Calculated properties

Calculations on WMoS4 in P-6m2, No. 187 (P-6m2 ordering, 0% unlike pairs) with HSE06+D3 yield a volume of 18 Å³ per atom.
With r2SCAN, we obtain for BaScLiSSe2 in Cmcm, No. 63 a mean electron effective mass of 0.52 electron masses.
Calculations on ZrTiTe4 in P2/m with r2SCAN+D3(BJ) yield a volume of 29 Å³ per atom.
Calculations on Cu2ZnGeTe4 in Fmm2 with SevenNet-l3i5 (machine-learned potential) yield an energy relative to the I-4 order of -1.018 meV/atom.
With PET-OMat-S (machine-learned potential), we obtain for Ge5Se4Te in Immm a lowest optical phonon at the zone centre (negative if imaginary) of -107.5 cm⁻¹.
Calculations on BClBrI in P21/m with rev-vdW-DF2 yield a formation energy of -0.7 eV per atom.
With r2SCAN, we obtain for CsAuSe2 in P4/mbm, No. 127 a volume of 33 Å³ per atom.
Calculations on 2H-NbSe2 in P63/mmc, No. 194 with r2SCAN+D3(BJ) (remark: doubtful: a label or description may not fit the structure that was computed) yield a density of states within about 0.2 eV of the Fermi level of 0.927 states/eV per atom, a shear modulus (Hill average) of 23.01 GPa, a Young's modulus (Hill average) of 59.25 GPa and an energy relative to the octahedral (1T) structure of -25.28 meV/atom.
Calculations on ZrCo2Ge3 in I4/mmm, No. 139 with PBEsol+DMFT yield a largest lasting moment of a d shell in the paramagnet of 0.150 μB, a largest instantaneous moment of a d shell of 1.411 μB and a mass enhancement of the quasiparticles of 1.230.
With BLYP+D3, we obtain for InAl4NSb4 in I-4, No. 82 (at 1 gigapascals) a volume of 25 Å³ per atom.
Calculations on Hf2FePtSb2 in I-42d, No. 122 (under biaxial strain of +1.2% in the (001) plane) with PBEsol (remark: doubtful) yield a hole mass (harmonic mean over directions) of 1.216 m_e.
With HSE06, we obtain for ScNb3C2P2 in P3m1, No. 156 (-0.5% [1-100] uniaxial strain) a density of states within about 0.2 eV of the Fermi level of 0.193 states/eV per atom, an energy relative to the unstrained cell of 0.278 meV/atom and a uniaxial stress, positive in tension of -1.381 GPa.
Calculations on CoCu2 in P21/m, No. 11 with r2SCAN (remark: not the ground state) yield a net magnetic moment of 0.0 μB per atom.
Calculations on Co3CuIn2 in P3m1, No. 156 with PBEsol yield a formation energy of 0.4 eV per atom.
With PBEsol, we obtain for ErCoC in P42/mmc (remark: doubtful) a density of states within about 0.2 eV of the Fermi level of 1.919 states/eV per atom and a spin polarisation near the Fermi level of -75.83 %.
With MACE-MPA-0 (machine-learned potential), we obtain for LiIrSn2O6 in R3 a shear modulus (Hill average) of 55.71 GPa, a Young's modulus (Hill average) of 142.1 GPa, an elastic constant C11 of 187.4 GPa, an elastic constant C12 of 73.93 GPa, an elastic constant C13 of 70.44 GPa and an elastic constant C33 of 149.3 GPa.
Calculations on C5H4N2O2 in P21/m, No. 11 (at 1 gigapascals) with HSE06+D3(BJ) yield a calculated band gap of 4.3 eV.
With r2SCAN+rVV10, we obtain for HfPt3Se5Te3 in P3m1, No. 156 a volume of 24 Å³ per atom.
Calculations on CaPd5AlGa in Cmcm, No. 63 with OFR2 (remark: doubtful: it includes the strain energy of another functional's geometry) yield a formation energy of -0.7 eV per atom.
Calculations on Cr2Ga in I4/mcm, No. 140 with r2SCAN (remark: doubtful: it relaxed to a cell whose proportions differ from the given one's by over 8%) yield a volume of 13 Å³ per atom.
Calculations on Y2Ni4AlGe3 in P-4m2, No. 115 (ε = +3% along [100], all other strain components zero) with r2SCAN yield a calculated band gap of 0.0 eV.
With LDA, we obtain for Li2TlAsS4 in I-42m, No. 121 a median energy of the optical transitions of 4.457 eV.
With r2SCAN+D3(BJ), we obtain for Cu2ZnTiS4 in I-4, No. 82 a mean electron effective mass of 0.80 electron masses.
Calculations on K2NiF4-type Ca2GeO4 in I4/mmm, No. 139 with revTPSS yield a volume of 12 Å³ per atom. In the lab, Ca2GeO4 (Pnma) shows a volume of 14.46 Å³/atom (295 K, diffraction).